DFT results

1T-titanium diselenide
functional: rev-vdW-DF2
V/N: 21 Å3/atom
experimental value: volume 21.60 Å³/atom (diffraction)

Ba1 Ca1 O6 Ti1 Zr1 [F-43m, No. 216]
functional: DFT (PBEsol)
V/N: 13 Å3/atom

BaCaTi2O6 [Pmm2]
functional: DFT (PBE)
V/N: 13 Å3/atom

Al<sub>2</sub>C<sub>2</sub>Ca [P2/m]
functional: MACE-MPA-0 (machine-learned potential)
V/N: 15 Å3/atom

rock-salt YbS [Fm-3m]
functional: PET-OMat-S (machine-learned potential)
V/N: 20 Å3/atom
experimental value: volume 22.87 Å³/atom (diffraction)

AlGa<sub>2</sub>InSe<sub>6</sub> [R3]
functional: PET-MAD-S 1.6 (machine-learned potential)
V/N: 22 Å3/atom

CoPdSi<sub>2</sub> [P2<sub>1</sub>], biaxial ε<sub>∥</sub> = -0.8%, (001) plane
functional: DFT (PBE)
V/N: 13 Å3/atom

LaOs<sub>3</sub>Si<sub>2</sub> [P6/mmm]
functional: DFT (PBEsol)
V/N: 17 Å3/atom

CoMn<sub>5</sub>Sb<sub>9</sub> [P4/n]
functional: DFT (PBE)
V/N: 21 Å3/atom

Cd5Hg3Te8 [Pm]
functional: DFT (LDA)
V/N: 33 Å3/atom

PtSi (platinum silicide) [P6<sub>3</sub>mc]
functional: SevenNet-l3i5 (machine-learned potential)
remark: doubtful: it relaxed to a cell whose proportions differ from the given one's by over 8%
V/N: 19 Å3/atom
experimental value: PtSi (Pnma): volume 14.79 Å³/atom (diffraction)

ordered PdGe<sub>0.5</sub>Si<sub>0.5</sub> [Pmn2<sub>1</sub>], biaxial ε<sub>∥</sub> = -2%, (010) plane
functional: PET-OMAD-S (machine-learned potential)
V/N: 15 Å3/atom

FeMgO<sub>2</sub> [P4/mmm]
functional: DFT (PBE)
V/N: 10 Å3/atom

AgSbSe<sub>2</sub> (silver antimony selenide) [P3m1]
functional: PET-OMat-S (machine-learned potential)
V/N: 31 Å3/atom

thortveitite-type magnesium pyroarsenate
functional: PET-OMat-S (machine-learned potential)
V/N: 12 Å3/atom
experimental value: volume 11.77 Å³/atom (diffraction)

CaCuO2 [P4/mmm], +2.4% biaxial strain in the (001) plane
functional: PW91
V/N: 13 Å3/atom

NiPtSi<sub>2</sub> [Pmn2<sub>1</sub>], uniaxial [010] strain of -1.5%
functional: vdW-DF-cx
V/N: 14 Å3/atom

HfS<sub>8</sub>W<sub>3</sub> [P-6m2], biaxial ε<sub>∥</sub> = -2%, (0001) plane
functional: PBE+D3(BJ)
V/N: 18 Å3/atom

rock salt silver chloride [Fm-3m]
functional: DFT (PBEsol)
V/N: 20 Å3/atom
experimental value: volume 21.33 Å³/atom (diffraction)

Ge<sub>2</sub>Ru<sub>2</sub>Th [I4/mmm]
functional: DFT (r2SCAN)
V/N: 18 Å3/atom

AgPd6AuSn4 [P-3m1], at 6 GPa
functional: DFT (r2SCAN)
V/N: 17 Å3/atom

ordered AlP<sub>0.6</sub>Sb<sub>0.4</sub> [R3m]
functional: DFT (PBEsol)
V/N: 24 Å3/atom

GaIn<sub>2</sub>Sb<sub>3</sub> [Cc], biaxial ε<sub>∥</sub> = -1%, (010) plane
functional: PET-OMat-S+D3(BJ) (machine-learned potential)
V/N: 32 Å3/atom

Na3As [P63/mmc]
functional: DFT (r2SCAN)
V/N: 24 Å3/atom
experimental value: volume 25.17 Å³/atom (diffraction)

GdMn<sub>3</sub>Pb<sub>2</sub> [P6/mmm]
functional: PBE+U
V/N: 22 Å3/atom

HfRe<sub>2</sub>Si<sub>2</sub>Zr [Amm2], uniaxial [100] strain of -0.75%
functional: PET-OMAD-S (machine-learned potential)
V/N: 16 Å3/atom

O<sub>6</sub>PbSrTi<sub>2</sub> [P4/mmm], pressure: 5 GPa
functional: MACE-MPA-0 (machine-learned potential)
V/N: 12 Å3/atom

Bi3Sb [Pm]
functional: DFT (LDA)
V/N: 33 Å3/atom

SrZrSe3 [P63/mmc], at 2 GPa
functional: DFT (PBEsol)
V/N: 25 Å3/atom

SiSe<sub>2</sub> (silicon diselenide) [P3<sub>1</sub>21], biaxial ε<sub>∥</sub> = -1%, (0001) plane
functional: DFT (PBEsol)
V/N: 24 Å3/atom
experimental value: unstrained SiSe2 (Ibam): volume 28.25 Å³/atom (diffraction)

AlB<sub>2</sub>N<sub>3</sub> [R32]
functional: DFT (LDA)
V/N: 10 Å3/atom

CGe<sub>2</sub>Pb [P3m1], pressure: 1 GPa
functional: DFT (LDA)
V/N: 18 Å3/atom